Computed values

formula & space group & case & theory & remark & result & observed \\
\hline
gallium nitride GaN & - & - & GGA-PBEsol & - & lowest q = 0 optical phonon frequency ν_opt (minus sign if imaginary) 137.9 1/cm; ε_∞ (isotropic average) 5.839; isotropically averaged refractive index n(λ → ∞) 2.417 & electronic permittivity = 5.35 (hexagonal, 298 K), refractive index = 2.5 (298 K) \\
calcium zinc oxide CaZnO2 & R-3m & - & MACE-MPA-0 (machine-learned potential) & - & lowest q = 0 optical phonon frequency ν_opt (minus sign if imaginary) 108.0 1/cm & - \\
Ti2CN & P-3m1 & - & PET-MAD-S 1.6 (machine-learned potential) & - & lowest q = 0 optical phonon frequency ν_opt (minus sign if imaginary) 233.2 1/cm & - \\
Zr-Mo-Mn-Ru compound ZrMoMn2Ru4 & R-3m & - & PET-OMat-S (machine-learned potential) & - & lowest q = 0 optical phonon frequency ν_opt (minus sign if imaginary) 96.49 1/cm & - \\
BBaGaH2O3 & P6_3/m & - & SevenNet-l3i5+D3(BJ) (machine-learned potential) & - & lowest q = 0 optical phonon frequency ν_opt (minus sign if imaginary) 60.71 1/cm & - \\
CdZnSSe & Pmm2 & +2.25% biaxial strain in the (100) plane, other dimensions held & MACE-MPA-0 (machine-learned potential) & - & lowest q = 0 optical phonon frequency ν_opt (minus sign if imaginary) 59.07 1/cm & - \\
GeIrRuSi & P4mm & - & SevenNet-l3i5 (machine-learned potential) & - & lowest q = 0 optical phonon frequency ν_opt (minus sign if imaginary) -39.15 1/cm & - \\
Ag3IS & R3 & - & vdW-DF-cx & - & lowest q = 0 optical phonon frequency ν_opt (minus sign if imaginary) 49.01 1/cm & - \\
ZrAgZnC2 & I-4m2 & at 6 GPa & LDA & - & lowest q = 0 optical phonon frequency ν_opt (minus sign if imaginary) -52.38 1/cm & - \\
GeSnS2Se2 & - & sheet, -2.4% biaxial strain in its plane & GGA-PBEsol & - & lowest q = 0 optical phonon frequency ν_opt (minus sign if imaginary) 77.02 1/cm & - \\
spinel N4Si3 & - & - & GGA-PBEsol & - & lowest q = 0 optical phonon frequency ν_opt (minus sign if imaginary) 309.4 1/cm; ε_∞ (isotropic average) 5.300; isotropically averaged refractive index n(λ → ∞) 2.302; signed birefringence (n_ε − n_ω) 0.000 & N4Si3 (P63/m): electronic permittivity = 4; N4Si3 (amorphous): refractive index = 2 (transparent range) \\
hexagonal CrSi2 & - & biaxially strained by -0.75% in the (0001) plane & GGA-PBEsol & - & lowest q = 0 optical phonon frequency ν_opt (minus sign if imaginary) 207.7 1/cm & - \\
ordered Hf0.5Ti0.5NbO4 & Cmm2 & - & MACE-MPA-0 (machine-learned potential) & - & lowest q = 0 optical phonon frequency ν_opt (minus sign if imaginary) 74.43 1/cm & - \\
Ag-Al compound AgAl & P-6m2 & uniaxially strained by +0.8% along [0001] & SevenNet-0 (machine-learned potential) & - & lowest q = 0 optical phonon frequency ν_opt (minus sign if imaginary) 107.7 1/cm & - \\
calcium aluminum zirconium selenide CaAl2ZrSe6 & I-42m & - & SevenNet-0 (machine-learned potential) & - & lowest q = 0 optical phonon frequency ν_opt (minus sign if imaginary) -124.5 1/cm & - \\
hexagonal K3Sb & - & under 1.5 GPa & vdW-DF-cx & - & lowest q = 0 optical phonon frequency ν_opt (minus sign if imaginary) 41.81 1/cm & - \\
titanium iron oxide Ti4Fe2O & C2/m & - & GGA-PBE & doubtful & lowest q = 0 optical phonon frequency ν_opt (minus sign if imaginary) 158.6 1/cm & - \\
Au3Sn & Fm-3m & on the lattice of Au3Pb & r²SCAN & - & lowest q = 0 optical phonon frequency ν_opt (minus sign if imaginary) 55.76 1/cm & - \\
lithium carbide LiC & Immm & - & MACE-MPA-0 (machine-learned potential) & - & lowest q = 0 optical phonon frequency ν_opt (minus sign if imaginary) 259.9 1/cm & - \\
cubic O3Re & - & uniaxially strained by -1% along [001] & GGA-PBE & - & lowest q = 0 optical phonon frequency ν_opt (minus sign if imaginary) 346.2 1/cm & - \\
scandium aluminum nitride Sc2AlN3 & Immm & - & MACE-MPA-0 (machine-learned potential) & - & lowest q = 0 optical phonon frequency ν_opt (minus sign if imaginary) 108.4 1/cm & - \\
Ca3BaO & Pm-3m & - & SevenNet-0 (machine-learned potential) & - & lowest q = 0 optical phonon frequency ν_opt (minus sign if imaginary) -231.2 1/cm & - \\
ordered Rb0.5Li0.5CuTe & P-3m1 & - & PET-OMAD-S (machine-learned potential) & - & lowest q = 0 optical phonon frequency ν_opt (minus sign if imaginary) 30.77 1/cm & - \\
ordered W0.5Mo0.5S2 & P-6m2 & ε = +2% along [11-20], all other strain components zero & PET-OMAD-S+D3(BJ) (machine-learned potential) & - & lowest q = 0 optical phonon frequency ν_opt (minus sign if imaginary) 34.43 1/cm & - \\
Al3AsSb2 & P3m1 & biaxially strained by -1.5% in the (11-20) plane & LDA & - & lowest q = 0 optical phonon frequency ν_opt (minus sign if imaginary) 45.51 1/cm & - \\
w-BN & - & - & GGA-PBE & - & lowest q = 0 optical phonon frequency ν_opt (minus sign if imaginary) 472.5 1/cm; ε_∞ (isotropic average) 4.614; isotropically averaged refractive index n(λ → ∞) 2.148; signed birefringence (n_ε − n_ω) 0.037 & BN (cubic, F-43m): refractive index = 2.12; BN (hexagonal layered (hBN), P63/mmc): size of the birefringence = 0.9 (single crystal, at 250 nm, optically negative, imaging spectroscopic ellipsometry); BN (zincblende, F-43m): electronic permittivity = 4.5 \\
AlNbN2 & R-3m & - & MACE-MPA-0 (machine-learned potential) & - & lowest q = 0 optical phonon frequency ν_opt (minus sign if imaginary) 146.7 1/cm & - \\
double perovskite Ba2MgWO6 & Fm-3m & -3% uniaxial strain along [001] & MACE-MPA-0 (machine-learned potential) & - & lowest q = 0 optical phonon frequency ν_opt (minus sign if imaginary) 106.0 1/cm & - \\
ordered Hg0.5Zn0.5S0.5Se0.5 & R3m & under 2 GPa & Stillinger-Weber (force field) & - & lowest q = 0 optical phonon frequency ν_opt (minus sign if imaginary) 75.00 1/cm & - \\
ordered In0.5Ga0.5Se0.5Te0.5 & R3m & biaxially strained by -2.4% in the (0001) plane & PET-OMat-S+D3(BJ) (machine-learned potential) & - & lowest q = 0 optical phonon frequency ν_opt (minus sign if imaginary) 37.65 1/cm & - \\
GeS & - & nanosheet & LAK & doubtful: it relaxed to a cell whose proportions differ from the given one's by over 8% & lowest q = 0 optical phonon frequency ν_opt (minus sign if imaginary) 97.21 1/cm & - \\
RbLiH2 & P4/mmm & - & GGA-PBE & - & lowest q = 0 optical phonon frequency ν_opt (minus sign if imaginary) -567.6 1/cm; ε_∞ (isotropic average) 3.270; isotropically averaged refractive index n(λ → ∞) 1.808; signed birefringence (n_ε − n_ω) -0.044 & - \\